Simulation summary

Ni$_{2}$PtSi$_{4}$ (11$\bar{2}$0) in R$\bar{3}$m, No. 166, film thickness 5.5 Å | SCAN+rVV10 (remark: doubtful: it includes the strain energy of another functional's geometry) | specific surface energy 1.9 J/m^2
Al$_{4}$NiPtIr$_{2}$ in P4mm, No. 99, substitutional Co impurity at the Ir site (Co$_{Ir}$) (8-fold site), substitution level 1/8 | r²SCAN | a-axis lattice constant 2.938 Å | unit cell dimension c 12.18 Å | mean dopant-site bond length (CN = 8) 2.532 Å | change in cell volume per atom -0.905 %
D022 Pd$_{3}$Ta in I4/mmm, No. 139, substitutional Zn impurity at the Pd site (Zn$_{Pd}$) (site 1 of 2), substitution level 1/27 | PBEsol | energy of substitution 0.4 eV
Sn$_{2}$Pb$_{2}$SeTe$_{3}$ (100) in C2/m, No. 12, film thickness 21.8 Å | optB86b-vdW (remark: doubtful: it includes the strain energy of another functional's geometry) | specific surface energy 0.6 J/m^2
SnPd$_{5}$ in C2/m, No. 12 | PET-OMat-S (machine-learned potential) | bulk modulus K 154 GPa
InZn$_{2}$Au$_{2}$ in P4/mbm, No. 127, neutral Au on the In site (Au$_{In}$), 30-atom supercell, elemental reference states | PET-OMAD-S (machine-learned potential) | defect formation energy -0.1 eV
RbCuFCl2 in I4/mcm, Br substituting for F, 1 in 6 | PBEsol | density of states within about 0.4 eV of the Fermi energy 0.209 states/eV per atom
AuPt$_{5}$V$_{4}$ in P4/mmm, No. 123 | WC (remark: doubtful: it includes the strain energy of another functional's geometry) | E$_{form}$ -0.5 eV/atom
ReIn$_{6}$Se$_{7}$ in P1, No. 1, middle one of the dopant pairs | HSE06 (remark: doubtful: it includes the strain energy of another functional's geometry) | energy of the pair relative to the two isolated defects 0.029 eV
CoFeSi in Pnma, No. 62 | PBEsol+SOC | density of states within about 0.4 eV of the Fermi energy 1.126 states/eV per atom | highest spin moment of any atom 1.500 Bohr magnetons | max. abs. orbital moment on a single atom 0.044 Bohr magnetons
IrBa$_{6}$O$_{2}$ in C2/m, No. 12, substitutional La impurity at the Ba site (La$_{Ba}$) (next to 3 O), substitution level 1/18 | HSE06 | density of states within about 0.4 eV of the Fermi energy 0.579 states/eV per atom
GeS$_{2}$ in P2$_{1}$/c, No. 14 | HSEsol | electron effective mass 0.69 m₀
Ag$_{3}$W$_{5}$ (100) in Immm, No. 71, film thickness 8.3 Å | r²SCAN | specific surface energy 2.6 J/m^2
Ag$_{4}$Au$_{5}$Pt (101) in P4/mmm, No. 123, film thickness 11.3 Å | HSE06 (remark: doubtful) | density of states within about 0.2 eV of the Fermi energy 0.302 states/eV per atom
CuCo$_{4}$ (10$\bar{1}$1) in R$\bar{3}$m, No. 166, film thickness 8.5 Å | N12 | WF 4.2 eV
W$_{5}$Ta$_{4}$ in I4/mmm, No. 139, substitutional Nb impurity at the W site (Nb$_{W}$) (next to 8 W), substitution level 1/15 | vdW-DF-cx | density of states within about 0.4 eV of the Fermi energy 0.735 states/eV per atom
NiMg$_{5}$ (101) in P4/mmm, No. 123, film thickness 9.0 Å | r²SCAN+rVV10 | theoretical energy gap 0.0 eV
SnIn$_{2}$CaTe$_{4}$ in P2/m, No. 10, neutral Te self-interstitial (Te$_{i}$), 32-atom supercell, elemental reference states | HSE06 (remark: doubtful: it includes the strain energy of another functional's geometry) | defect formation energy 1.3 eV
ZrSnPtS6 in Cm | rVV10 | theoretical direct band gap 1.231 eV
ScGeSb$_{3}$Te$_{7}$ in P3m1, No. 156, substitutional Si impurity at the Sb site (Si$_{Sb}$) (site 3 of 3), substitution level 1/9 | r²SCAN+rVV10 | a-axis lattice constant 4.206 Å | unit cell dimension c 24.02 Å | mean dopant-site bond length (CN = 6) 2.880 Å | change in cell volume per atom -1.725 %
N$_{2}$H$_{3}$I$_{3}$ in P2$_{1}$/m, No. 11, substitutional Ge impurity at the N site (Ge$_{N}$) (4-fold site), substitution level 1/8 | LDA (remark: doubtful: it includes the strain energy of another functional's geometry) | energy of substitution -1.1 eV
ordered Cd$_{0.25}$Zn$_{0.75}$Se in Pmm2, No. 25 | optB88-vdW | theoretical largest energy gap near the Fermi level 0.900 eV | theoretical gap between the highest occupied and lowest unoccupied levels 0.900 eV [experiment: Cd0.25Zn0.75Se (alloy, F-43m): band gap 2.46 eV (film, 15 K, photoluminescence)]
BeZn3Te4 in P-4m2, Br substituting for Te (next to 2 Be and 2 Zn), 1 in 16 | HSE06 (remark: doubtful: it includes the strain energy of another functional's geometry) | energy of substitution 1.7 eV
In$_{6}$N$_{4}$PAs in P3m1, No. 156, substitutional O impurity at the N site (O$_{N}$) (site 3 of 4), substitution level 1/12 | MACE-MPA-0 (machine-learned potential) | energy of substitution -2.7 eV
PtNi$_{3}$Ta$_{4}$Si$_{4}$ in P$\bar{4}$3m, No. 215 | PBEsol | mean atomic volume 15 Å³ per atom
Y$_{3}$Mg$_{2}$ (110) in P4/mmm, No. 123, film thickness 10.4 Å | r²SCAN | average nearest-neighbor distance 3.260 Å | film thickness t from the outermost nuclear positions 8.171 Å | min. internuclear distance 3.214 Å
ZnPt$_{9}$Sc$_{2}$ in P4/mmm, No. 123, neutral Pt vacancy (V$_{Pt}$) (site 2 of 4), calculated in a cell of 24 atoms | HSE06 | density of states within about 0.4 eV of the Fermi energy 0.522 states/eV per atom
GaIn$_{2}$Mg$_{5}$ in C2/m, No. 12, neutral Ga vacancy (V$_{Ga}$), calculated in a cell of 32 atoms | HSE06 | density of states within about 0.4 eV of the Fermi energy 0.347 states/eV per atom
Ni$_{5}$FeMn$_{4}$ in P4/mmm, No. 123 | r²SCAN | density of states within about 0.2 eV of the Fermi energy 0.587 states/eV per atom | degree of spin polarisation around E$_{F}$ -50.17 % | highest spin moment of any atom 3.826 Bohr magnetons
Ag$_{2}$GeSiS$_{4}$ (110) in Pmn2$_{1}$, No. 31, film thickness 10.3 Å | LDA (remark: doubtful: it includes the strain energy of another functional's geometry) | specific surface energy 0.3 J/m^2
Al$_{6}$Ni$_{3}$Pt (11$\bar{2}$0) in P3m1, No. 156, film thickness 8.1 Å | PBEsol | theoretical energy gap 0.0 eV
CdK$_{2}$Cs$_{2}$AsP in R3m, No. 160 | mBEEF | orientationally averaged effective hole mass (harmonic average) 1.677 m₀ | excess enthalpy over a mechanical mixture of R$\bar{3}$m Cs$_{2}$K$_{2}$CdP$_{2}$ and R$\bar{3}$m Cs$_{2}$K$_{2}$CdAs$_{2}$ 0.831 meV per atom